Simulation summary

| compound | space group | system | functional | remark | result | measured |
|---|---|---|---|---|---|---|
| HfZr3P4 | P3m1 | - | r²SCAN-L | - | mean density of states in a window of roughly ±0.4 eV centred on E_F 0.315 states/eV per atom | - |
| FeCo2Ni5 | Cmmm | - | WC | - | mean density of states in a window of roughly ±0.4 eV centred on E_F 1.198 states/eV per atom; spin polarisation near the Fermi level -63.72 %; max. atomic spin moment m_s 2.668 μ_B | - |
| MgZnSn | Cmc21 | Ga substituting for Zn, 1 in 8 | r²SCAN+rVV10 | - | mean density of states in a window of roughly ±0.4 eV centred on E_F 0.260 states/eV per atom | - |
| K2Mo3As3 | P-6m2 | neutral molybdenum interstitial (Mo_i), 32-atom supercell | DFT-LDA | - | mean density of states in a window of roughly ±0.4 eV centred on E_F 0.480 states/eV per atom | - |
| PuBi | Fm-3m | - | HSE | not the ground state | mean density of states in a window of roughly ±0.4 eV centred on E_F 1.399 states/eV per atom; spin polarisation near the Fermi level 80.18 %; max. atomic spin moment m_s 5.121 μ_B | ordered moment = 0.5 μB (for Pu) |
| Y3NbRu4 | P4/mmm | - | r²SCAN+rVV10 | - | mean density of states in a window of roughly ±0.4 eV centred on E_F 0.470 states/eV per atom | - |
| TiAu2 | I4/mmm | Si substituting for Ti, 1 in 9 | r²SCAN | - | mean density of states in a window of roughly ±0.4 eV centred on E_F 0.511 states/eV per atom; spin polarisation near the Fermi level 37.29 %; net spin magnetisation per cell 4.568 μ_B; max. atomic spin moment m_s 0.533 μ_B | - |
| NbW3 | P42/mmc | neutral tungsten vacancy (V_W) (12-fold site), 32-atom supercell | r²SCAN+D3(BJ) | - | mean density of states in a window of roughly ±0.4 eV centred on E_F 0.628 states/eV per atom | - |
| BaCa3Al8 | P3m1 | neutral Ca-on-Al antisite (site 2 of 4), 36-atom cell | r²SCAN | - | mean density of states in a window of roughly ±0.4 eV centred on E_F 0.459 states/eV per atom | - |
| blue gold (AuIn2) | - | titanium substitutional on indium (Ti_In), 1-in-16 replacement | HSE | - | mean density of states in a window of roughly ±0.4 eV centred on E_F 0.341 states/eV per atom | - |
| W | Pm-3n | - | DFT-LDA | - | mean density of states in a window of roughly ±0.4 eV centred on E_F 0.458 states/eV per atom | - |
| Ta4FeCo | I422 | - | HSE | - | mean density of states in a window of roughly ±0.4 eV centred on E_F 0.682 states/eV per atom | - |
| cubic Laves phase TaCr2 | - | cadmium substitutional on chromium (Cd_Cr), 1-in-16 replacement | AM05 | - | mean density of states in a window of roughly ±0.4 eV centred on E_F 0.919 states/eV per atom | - |
| LaNi4Cu | P-6m2 | Au substituting for Cu, 1 in 6 | r²SCAN+rVV10 | - | mean density of states in a window of roughly ±0.4 eV centred on E_F 0.776 states/eV per atom; spin polarisation near the Fermi level -44.28 %; net spin magnetisation per cell 6.642 μ_B; max. atomic spin moment m_s 0.356 μ_B | - |
| Sc4InBiN2 | Amm2 | - | GGA-PBEsol | - | mean density of states in a window of roughly ±0.4 eV centred on E_F 0.478 states/eV per atom | - |
| Y4Ni2InSn4 | P-1 | - | vdW-DF-cx | - | mean density of states in a window of roughly ±0.4 eV centred on E_F 0.510 states/eV per atom | - |
| Co4MnAlGa2 | P4/mmm | - | GGA-PBEsol | - | mean density of states in a window of roughly ±0.4 eV centred on E_F 0.630 states/eV per atom; spin polarisation near the Fermi level 47.33 %; max. atomic spin moment m_s 2.817 μ_B; ΔH_mix relative to Co2MnGa (Fm-3m) and Co2AlGa (Fm-3m) 13.25 meV/atom | - |
| Hf2Ir2CoNiAl2 | P-4m2 | - | r²SCAN | - | mean density of states in a window of roughly ±0.4 eV centred on E_F 0.406 states/eV per atom; spin polarisation near the Fermi level 27.66 %; max. atomic spin moment m_s 1.397 μ_B | - |
| Hf3TiVN5 | R3m | neutral vanadium vacancy (Vac_V), 40-atom supercell | r²SCAN | - | mean density of states in a window of roughly ±0.4 eV centred on E_F 0.378 states/eV per atom | - |
| ScRh3Si7 | R-3c | aluminum substitutional on silicon (Al_Si) (9-fold site), 1-in-28 replacement | GGA-PBEsol | - | mean density of states in a window of roughly ±0.4 eV centred on E_F 0.126 states/eV per atom | - |
| YbHg | Pm-3m | neutral ytterbium vacancy (V_Yb), 32-atom supercell | HSE | doubtful | mean density of states in a window of roughly ±0.4 eV centred on E_F 0.474 states/eV per atom | - |
| silicon monotelluride | R-3m | nickel substitutional on silicon (Ni_Si), 1-in-14 replacement | BEEF-vdW | - | mean density of states in a window of roughly ±0.4 eV centred on E_F 0.298 states/eV per atom | - |
| Ca3Mg2Ag | C2/m | neutral magnesium-on-calcium antisite (Mg_Ca) (next to 3 Ag, 6 Ca and 5 Mg), 36-atom supercell | GGA-PBEsol | - | mean density of states in a window of roughly ±0.4 eV centred on E_F 0.756 states/eV per atom | - |
| V2Al3 | P4132 | - | r²SCAN+rVV10 | - | mean density of states in a window of roughly ±0.4 eV centred on E_F 0.776 states/eV per atom | - |